Calculated properties

## In4Te3 (space group Pnnm), on the r2SCAN+rVV10 structure
r²SCANh results
computed bandgap energy: 0.65 eV
experimental value: band gap = 0.48 eV

## half-Heusler HfCoSb
revPBE+D3 results
ΔH_f: -0.75 eV/atom

## LBO (lithium triborate)
r²SCAN+D3 results
unit-cell edge length a: 8.333 Å
lattice constant b: 7.325 Å
lattice constant c: 5.174 Å
experimental value: a = 8.478, b = 7.398, c = 5.22 Å (98 K, diffraction, on the paper's own axes)

## klockmannite copper(II) selenide (space group P6₃/mmc, No. 194)
vdW-DF2 results
volume: 22.9 A^3/atom
experimental value: volume = 19.31 Å³/atom (diffraction)

## Pb₂V₂O₅(SeO₃)₂ (space group P1̄, No. 2)
DFT-PBE results
ΔH_f: -1.56 eV/atom

## defect chalcopyrite zinc indium telluride, on the r2SCAN+rVV10 structure
G₀W₀@r²SCAN results
computed E_g^dir: 1.96 eV
experimental value: smallest direct gap = 1.87 eV (reflectivity)

## C14 TiCr₂ (space group P6₃/mmc, No. 194)
rev-vdW-DF2 results
modulus of elasticity in shear (isotropic): 70.1 GPa
tensile modulus (isotropic): 189 GPa
orientation-averaged Poisson's ratio: 0.347
C11: 322 GPa
C12: 148 GPa
C13: 154 GPa

## Tl₂SeO₄ (thallium selenate) (space group Pnma, No. 62)
SCAN results
ΔH_f: -0.90 eV/atom
experimental value: formation enthalpy = -635.8 kJ/mol (298.15 K, solubility measurements)

## C14 HfMn2 (space group P63/mmc)
r²SCAN0 results
remark: in its own antiferromagnetic order
net magnetization: 0.00 μB/atom

## skutterudite iridium triantimonide
DFT-HSE06 results
computed E_g^dir: 0.73 eV

## perovskite europium manganite
r²SCAN+U results
net magnetization: 2.00 μB/atom

## Heusler Ru₂MnGa
HSE06+D3 results
Mn spin moment: 3.49 μB

## CsNbB₂O₆ (space group Pmn2₁, No. 31)
vdW-DF3-opt2 results
unit-cell edge length a: 7.580 Å
lattice constant b: 3.970 Å
lattice constant c: 9.705 Å
experimental value: a = 7.527, b = 3.988, c = 9.717 Å (diffraction, on the paper's own axes)

## beta-sodium borohydride (space group P4₂/nmc, No. 137)
AM05 results
modulus of elasticity in shear (isotropic): 9.80 GPa
tensile modulus (isotropic): 24.8 GPa
orientation-averaged Poisson's ratio: 0.266

## ThOS (thorium oxysulfide) (space group P4/nmm, No. 129)
revTPSS results
ΔH_f: -3.12 eV/atom

## aluminate sodalite Ca₄Al₆WO₁₆ (space group I4̄3m, No. 217)
DFT-r2SCAN results
C33: 114 GPa
C44: 56.5 GPa
C66: 56.5 GPa